Task: estimate the r²SCAN+rVV10 result for the (11-21) surface of W5N6 (P63/mcm).
Answer: workfunction 4.79 eV

In the lab, NiYGe3 (Cmmm) shows a band gap of 0 eV (a metal, no gap).
Q: What does LDA give for NiYGe3 (Cmmm, #65) (compare: mixture)?
A: The DFT-LDA bandgap E_g is 0.00 eV.

Q: What does r2SCAN give for InGeSe (R-3m, #166)?
A: The calculated band-gap energy is 0.45 eV.

Q: What does r2SCAN give for Dy4PdGa12 (Im-3m)?
A: The λ⟨ω²⟩ (r2SCAN) is 74 meV² and the ω_log (r2SCAN) is 13.5 meV.

Task: estimate the r2SCAN result for Al2Ca4Si2O11 (C2, #5).
Answer: bulk modulus 153 GPa

Task: estimate the r2SCAN result for Al4Ru2Th3 (P-62m, #189).
Answer: mass density 8.79 g/cm³, E_compound − E_competing phases 95 meV atom⁻¹, atomization energy per atom 5.50 eV atom⁻¹ and Fermi-level density of states 0.52 per eV per atom

Q: What does r2SCAN give for the (21-30) surface plane of 2H-GaAgO2 (P63/mmc, #194)?
A: The surface energy per unit area is 1.04 J m⁻².

Q: What does r²SCAN+rVV10 give for PdSbAs (P213, #198)?
A: The bulk modulus is 113 GPa.